{"compound": "CsCl-type TlI", "space_group": "Pm-3m", "method": "SevenNet-l3i5 (machine-learned potential)", "E_f [eV per atom]": -0.7, "expt.": "TlI (Cmcm): formation enthalpy -30.18 kcal/mol (from solid iodine)"}
{"compound": "Hf2NSe", "space_group": "Pmm2", "method": "vdW-DF2", "volume [Å³/atom]": 17}
{"compound": "YAlO3 (yttrium orthoaluminate)", "space_group": "Imma", "system": "ε_biax = +2% in the (001) plane", "method": "DFT-PBE", "remark": "doubtful", "hole effective mass (harmonic mean over directions) [m_e]": 1.872}
{"compound": "hexagonal zinc selenide", "method": "DFT-PBEsol", "remark": "without LO-TO splitting", "highest optical phonon frequency at Γ [cm⁻¹]": 213, "expt.": "ZnSe (zincblende, F-43m): highest zone-centre phonon 207 cm⁻¹ (Raman scattering)"}
{"compound": "Bi2Se2Te", "system": "isolated sheet", "method": "hybrid DFT (HSE06)", "electron affinity χ [eV]": 4.6}
{"compound": "BaHgO2", "space_group": "R-3m", "method": "DFT (LDA)", "CBM effective mass [m_e]": 0.54}
{"compound": "Ca2BiTaO6", "space_group": "P4/mmm", "method": "SevenNet-0 (machine-learned potential)", "lowest zone-centre optic mode frequency (negative when imaginary) [cm⁻¹]": -254.0}
{"compound": "Cu7O4Tl", "space_group": "C2/m", "method": "MACE-MPA-0 (machine-learned potential)", "volume [Å³/atom]": 15}